First-principles data

## blue gold (AuIn2), -0.5% uniaxial strain along [001]
DFT (PBEsol) results
calculated E_g: 0.00 eV
experimental value: unstrained AuIn2 (Fm-3m): band gap = 0 eV (a metal, no gap)

## Ba (Im-3m)
DFT-LDA results
calculated E_g: 0.00 eV
experimental value: band gap = 0 eV (a metal, no gap)

## rock-salt SSr, +4.5% biaxial strain in the (111) plane, other dimensions held
HSE06@PBE results
calculated E_g: 3.53 eV
experimental value: unstrained SSr (Fm-3m): band gap = 4.1 eV (298 K)

## Ti3Al (P63/mmc), at 1.5 GPa
MS2 results
calculated E_g: 0.00 eV
experimental value: Ti3Al (P63/mmc) at ambient pressure: band gap = 0 eV (metallic, no gap)